C4H11N2O6P (P21): calculated and measured properties

Volume. Calculations give 9.08 Å³/atom with r2SCAN+rVV10. Experiment gives 9.59 Å³/atom (295 K, diffraction).